BeZnSe2 [I-42d, no. 122] was studied in HSE (remark: with a line 71% as strong at 121 cm⁻¹), where its strongest Raman line above 50 cm⁻¹ in HSE06 equals 189 cm⁻¹.
In3ScS6 [R3, no. 146] was studied in HSE (remark: with a line 78% as strong at 145 cm⁻¹), where its strongest Raman line above 50 cm⁻¹ in HSE06 equals 225 cm⁻¹.
delafossite copper(I) ferrite [R-3m, no. 166] was studied in HSE, where its strongest Raman line above 50 cm⁻¹ in HSE06 equals 697 cm⁻¹, its scattering efficiency of the strongest Raman line above 50 cm⁻¹ in HSE06 equals 984.3 10⁻⁹ per cm and steradian, its scattering efficiency of all the Raman lines above 50 cm⁻¹, longitudinal ones aside, in HSE06 equals 1284.0 10⁻⁹ per cm and steradian, its share of the strongest Raman line in the spectrum's area, in HSE06 equals 77 % and its highest vibration at Γ, without the longitudinal shift, in HSE06 equals 697 cm⁻¹. When it is measured, the highest zone-centre phonon is 692 cm⁻¹ (delafossite 3R rhombohedral, single crystal, 300 K, polarized micro-Raman).